Computed values

| formula | symmetry | system | theory | remark | result | expt. |
|---|---|---|---|---|---|---|
| In2Ni | I4/mcm | (101) facet, 8.4 Å thin film | PBE | - | average nearest-neighbor distance ⟨d_NN⟩ 2.640 angstrom; vertical distance between the film's topmost and bottommost nuclei 7.089 angstrom; shortest interatomic contact 2.593 angstrom | - |
| S3SeSn2 | Pmc2_1 | isolated sheet, 1-layer | PBE+D3(BJ) | doubtful | ionization energy 6.21 eV | - |
| chalcopyrite CuGaS2 | I-42d | point defect Cu_i^{×}, calculated in a cell of 32 atoms | vdW-DF-C09 | - | calculated E_LUMO − E_HOMO 0.000 eV | - |
| Zr4CuAuSe8 | F-43m | - | PBEsol | - | volume per atom 23.3 A^3/atom | - |
| Au | Fm-3m | Pd substituting for Au, 1 in 27 | PBEsol | doubtful | substitution energy -0.46 eV | - |
| Ge2SiSn | R3m | (11-20) facet, H-capped slab of thickness 8.2 Å | PBEsol | - | ionization energy 4.52 eV | - |
| 6H-SiC | P63mc | Al substituting for Si (site 2 of 3), 1 in 24 | PBE | - | substitution energy 1.64 eV | - |
| cubic Hf3N4 | I-43d | point defect V_N^{×}, N-rich environment, 28 atoms per supercell | PBEsol | - | formation energy 3.48 eV | - |
| VZn3 | Pm-3m | point defect Cr_V, substitution level 1/8 | PBEsol | - | length of lattice vector a 3.760 angstrom; mean dopant–neighbour distance over the 12 closest atoms 2.647 angstrom; ΔV_atom/V_atom -0.462 % | - |
| BaAg2SnS4 | I222 | (010) surface, 3.6 Å film | SevenNet-0 (machine-learned potential) | - | surface energy σ 0.19 J m-2 | - |
| A15 SnZr3 | - | point defect V_Zr^{×}, Zr-rich environment, 32 atoms per supercell | r2SCAN+rVV10 | doubtful: it includes the strain energy of another functional's geometry | formation energy 1.59 eV | - |
| γ-GaSe | R3m | sheet, 1 layer | MACE-MPA-0+D3(BJ) (machine-learned potential) | - | formation enthalpy -0.54 eV/atom | - |
| HfTaCN | R3m | neutral Ta vacancy, 28-atom cell | LDA | - | DOS near E_F (about ±0.4 eV) 0.222 states/eV per atom | - |
| Pt8SiGe3 | P4/mmm | - | PET-OMAD-S (machine-learned potential) | doubtful | alloy formation enthalpy from the I4/mmm parent compounds Pt2Si and Pt2Ge 3.777 meV/atom | - |
| GeO4Si | P2/c | (001) facet, 4.7 Å thin film | vdW-DF-C09 | doubtful: it includes the strain energy of another functional's geometry | surface energy σ 1.28 J m-2 | - |
| wurtzite CdTe | P6_3mc | (11-20) facet, 11.7 Å thin film | PBE0@PBE | - | ionization energy 6.19 eV | CdTe (F-43m): ionisation energy = 5.7 eV |
| pyrite-type P2Si | - | - | LDA | - | DOS near E_F (about ±0.4 eV) 0.136 states/eV per atom | - |
| Si4TaW | Cmmm | (010) facet, 4.0 Å thin film | optB86b-vdW | - | work function Φ 4.59 eV | - |
| CHf3N3Ti | R3m | point defect B_N (site 1 of 3), doped with 8.33% boron | PBE | - | length of lattice vector a 3.200 angstrom; lattice constant c 31.16 angstrom; mean dopant–neighbour distance over the 6 closest atoms 2.250 angstrom; ΔV_atom/V_atom 1.076 % | - |
| AlAuLaMg | F-43m | (110) facet, 7.6 Å thin film | revPBE | doubtful: it includes the strain energy of another functional's geometry | surface energy σ 0.71 J m-2 | - |
| Al5PAs4 | I-4 | (100) surface, 4.5 Å film | PBEsol | - | surface energy σ 1.00 J m-2 | - |
| AuGe4Pd3Sr2 | C222 | - | vdW-DF-cx | - | calculated band gap E_g 0.00 eV | - |
| Gd2O2Se | P-3m1 | (10-11) facet, 12.0 Å thin film | PBEsol | doubtful: the gap is so narrow that the bands may be crossed or inverted | calculated band gap E_g 0.09 eV | bulk Gd2O2Se (P-3m1): band gap = 3.6 eV (powder) |
| AlGaScTa | Pmm2 | - | MACE-MPA-0 (machine-learned potential) | without LO-TO splitting | ω_max(Γ) 273 cm-1 | - |